| formula | symmetry | case | theory | volume [Å³ per atom] | experiment |
|---|---|---|---|---|---|
| Co2MnSi2 | R-3m | without spin polarization | r2SCAN | 11 | - |
| Bi2La2Rh3 | I2_13 | - | r2SCAN | 25 | - |
| MnNbO3 | P-1 | - | r2SCAN+U | 12 | - |
| O6PtTi2 | Pnc2 | - | r2SCAN | 10 | - |
| Na2WO4 | P63/mmc | - | r2SCANh | 14 | Na2WO4 (Fd-3m): volume 13.59 Å³/atom (298 K, diffraction) |
| BiCsTe2 | R-3m | - | r2SCAN+rVV10 | 40 | - |
| AlInMn8Mo2Nb2Sn2 | P4/mmm | - | r2SCAN | 16 | - |
| Co4H5V | I4/m | - | r2SCAN | 6 | - |